At the r2SCAN level, AlMg2N4Sb (Pmn21) shows a V/N of 13 Å³/atom.
According to r2SCAN, CeMgAu (P-62m) has a V/N of 25 Å³/atom.
According to HSE06, SbSiTe3 (R-3) has a V/N of 35 Å³/atom.
According to r2SCAN, Nb2O9Pb3Zn (Cm) has a V/N of 14 Å³/atom.
At the vdW-DF-cx level, InSe3Si (R-3) shows a V/N of 25 Å³/atom.
At the r2SCAN level, Hf4CuSi3 (Pmm2) shows a V/N of 17 Å³/atom.
According to r2SCAN, C4Hf3Mo (R-3m) has a V/N of 12 Å³/atom.
According to r2SCAN, Ba7Cu5 (C2/m) has a V/N of 40 Å³/atom.
In the lab, CSi (P63mc) shows a volume of 10.34 Å³/atom (diffraction). According to r2SCAN, 2H-CSi (P63mc) has a V/N of 10 Å³/atom.
According to r2SCAN+rVV10, NaInGeSe4 (P21/c) has a V/N of 29 Å³/atom.
At the HSE06 level, Ga2O7Sb2Sr (R32) shows a V/N of 17 Å³/atom.
According to r2SCAN, CdNdSn (I4/mmm) has a V/N of 27 Å³/atom.
In the lab, ErCu2In (Fm-3m) shows a volume of 17.58 Å³/atom (diffraction). At the PBEsol level, ErCu2In (Fm-3m) shows a V/N of 17 Å³/atom.
At the r2SCAN level, As2Ca2P3Pd6 (I4/mmm) shows a V/N of 17 Å³/atom.
According to r2SCAN, GeMnRu (C2/m) has a V/N of 14 Å³/atom.
Measurements on GeLuRu (Pnma) find a volume of 17.81 Å³/atom (diffraction). According to r2SCAN, GeLuRu (Pnma) has a V/N of 18 Å³/atom.
According to r2SCAN, Na2Pd3Sn5 (Pnma) has a V/N of 22 Å³/atom.
According to r2SCAN, Ni6P4Si2Sr3 (Immm) has a V/N of 17 Å³/atom.
According to r2SCAN+rVV10, Ge3Se2Te (P-3m1) has a V/N of 25 Å³/atom.
According to r2SCAN+rVV10, Ca2TlPb5 (Pbam) has a V/N of 29 Å³/atom.
At the r2SCAN level, AlRe4Ti5 (P4/m) shows a V/N of 15 Å³/atom.
At the r2SCAN level, As2PdPr2 (P63/mmc) shows a V/N of 24 Å³/atom.
In the lab, BaO6Sb2 (P-31m) shows a volume of 15.59 Å³/atom (294 K, diffraction). According to HSE06, BaO6Sb2 (P-31m) has a V/N of 16 Å³/atom.
According to r2SCAN, As4Ni4Zr3 (Pm) has a V/N of 16 Å³/atom.
At the HSE06 level, Cd2MgTe3 (Cc) shows a V/N of 35 Å³/atom.
According to r2SCAN, Ge2NiZr2 (C2/m) has a V/N of 17 Å³/atom.
At the HSE06 level, chalcopyrite As2CdSi shows a V/N of 24 Å³/atom.
According to r2SCAN, LuO3Sc (P63cm) has a V/N of 13 Å³/atom.
According to r2SCAN+rVV10, CuZn5 (P-62m) has a V/N of 13 Å³/atom.
In experiments on Ag5BiO4 (P21/c), the volume is 16.38 Å³/atom (diffraction). According to HSE06, Ag5BiO4 (P21/c) has a V/N of 17 Å³/atom.
At the r2SCAN level, AgPS (Pnma) shows a V/N of 21 Å³/atom.
At the r2SCAN level, Au4Ti3 (I4/mmm) shows a V/N of 17 Å³/atom.